First-principles data

[PET-MAD-S 1.6 (machine-learned potential)] AgHg2AlTe4 in I-42m, #121: elastic modulus C44 = 19.44 GPa, Poisson's ratio from the Hill-averaged bulk and shear moduli = 0.358
[LDA] GeI2 in R-3m, sheet, 2 layers: E_vac − E_CBM = 4.07 eV
[HSE06] KAgCdS2 in P2/c, #13: theoretical widest gap in the density of states around E_F = 2.929 eV, theoretical occupied-unoccupied gap = 2.929 eV [observed: KAgCdS2 (alloy, P-3m1): band gap 1.92 eV (diffuse reflectance)]
[PBEsol] Fe2Pd6Cu(001) in Fmmm, #69, 11.6-Å-thick slab: work function Φ = 4.92 eV